First-principles data

crystal  symmetry  case  method  remark  result  measured
rhombohedral N1 Nb1 Si1 V1  R3m  at 1.5 GPa  PBEsol  -  unit-cell parameter a 2.975 Å; cell parameter along the c axis 19.21 Å; mass density 6.294 g/cm3; ⟨d<sub>NN</sub>⟩ 2.178 Å  -
hexagonal N4 Nb1 Sc2 Ta1  P-6m2  P-6m2 ordered phase, 20% dissimilar pairs  RPBE  doubtful: it includes the strain energy of another functional's geometry  ΔE<sub>f</sub> -1.50 eV atom⁻¹  -
monoclinic Bi1 Na1 O2  P2<sub>1</sub>/m  -  PBEsol  doubtful: it includes the strain energy of another functional's geometry  ΔE<sub>f</sub> -1.30 eV atom⁻¹  -
monoclinic O7 Rb1 Ti1 V2  P2/c  -  PBE+U  -  maximum atom-resolved spin moment 0.590 μB  -
BiSbSeTe2  -  sheet  PBE+D3(BJ)  -  ionisation energy 5.11 eV  -
Co4NiSi10  R-3m  -1.5% biaxial strain in the (10-10) plane  PBE  -  relative change in the (10-10) interplanar spacing 1.367 %  -
orthorhombic Ba3 O9 Ti2 Zr1  Cmmm  uniaxially strained by +0.8% along [100]  PBE  -  calculated band gap E<sub>g</sub> 1.95 eV  -
tetragonal ordered Mg<sub>0.5</sub>Cd<sub>0.5</sub>Te  P-4m2  uniaxially strained by +1.2% along [001]  PBEsol  -  frequency of the lowest Γ-point optical mode (negative values denote imaginary frequencies) 43.10 cm⁻¹  -
rhombohedral Al1 Bi1 O6 Sc2  R3  -  PBEsol  -  directionally averaged hole effective mass (harmonic mean) 2.608 m_e  -
cubic Bi3 Sb1 Y4  Pm-3m  shear strain of +1.5% between the [110] and [001] directions  r2SCAN  without LO-TO splitting  highest optical phonon frequency at Γ 151 cm⁻¹  -
orthorhombic Cd2 Cu1 O3  Immm  (100) biaxial strain, ε = +1%  PBEsol  -  unit-cell parameter a 3.134 Å; unit-cell parameter b 3.799 Å; cell parameter along the c axis 12.25 Å; mass density 7.660 g/cm3; ⟨d<sub>NN</sub>⟩ 2.052 Å; minimum first-shell distance around Cu 1.899 Å  -
Sr4Fe4O11  Cmmm  -3% uniaxial strain along [001]  r2SCAN  -  volume 11.9 A^3/atom  unstrained Sr4Fe4O11 (Cmmm): volume = 12.17 Å³/atom (diffraction)
monoclinic Au1 Ni1  C2/m  (100) biaxial strain, ε = -2%  EAM (force field)  -  energy difference ΔE with respect to the unstrained lattice 9.016 meV per atom; avg. in-plane stress (+ = tension) -5.382 GPa  -
monoclinic Ge1 Ni1 Pt3 Si3  Pm  (001) biaxial strain, ε = -1.6%  PBE  -  DOS within ~0.2 eV of E<sub>F</sub> 0.313 states/eV per atom; energy difference ΔE with respect to the unstrained lattice 5.963 meV per atom; avg. in-plane stress (+ = tension) -3.858 GPa  -
tetragonal Hf1 O4 Pb1  P-4m2  lattice fixed to that of HfZrO<sub>4</sub>  PBE  without LO-TO splitting  highest optical phonon frequency at Γ 657 cm⁻¹  -
orthorhombic B6 Lu2 Ni3  Cmmm  -  PBE  -  volume 10.2 A^3/atom  volume = 10.29 Å³/atom (diffraction)
hexagonal Nb3 Si3 W2  P6<sub>3</sub>/mcm  -  PBEsol  -  ΔE<sub>f</sub> -0.49 eV atom⁻¹  -
rhombohedral Cr1 In1 O3  R3c  (11-20) biaxial strain, ε = -1%  PBE  -  volume 11.2 A^3/atom  -
monoclinic Al1 In1 N4 Sc2  Cm  -  PBEsol  -  calculated minimum direct band gap 1.548 eV  -
monoclinic O6 Si2 Sn1  C2  (010) biaxial strain, ε = +1.2%  HSEsol  -  calculated minimum direct band gap 5.168 eV  -
monoclinic ordered Hf<sub>0.75</sub>Zr<sub>0.25</sub>S<sub>2</sub>  C2/m  uniaxially strained by +2% along [001]  CHGNet 0.3.0+D3(BJ) (machine-learned potential)  -  volume 22.2 A^3/atom  -
trigonal ordered Ga<sub>0.5</sub>Al<sub>0.5</sub>As  P3m1  -  GFN1-xTB (tight binding)  without LO-TO splitting  highest optical phonon frequency at Γ 321 cm⁻¹  -
orthorhombic ordered Sn<sub>0.125</sub>Si<sub>0.375</sub>Ge<sub>0.5</sub>  Amm2  (001) biaxial strain, ε = -1.2%  r2SCAN  -  calculated minimum direct band gap 0.345 eV  -
orthorhombic O6 Si2 Ti1  C222  -  PBE  -  unit-cell parameter a 5.200 Å; unit-cell parameter b 9.513 Å; cell parameter along the c axis 5.874 Å; mass density 2.286 g/cm3; ⟨d<sub>NN</sub>⟩ 1.658 Å; minimum first-shell distance around Ti 1.815 Å  -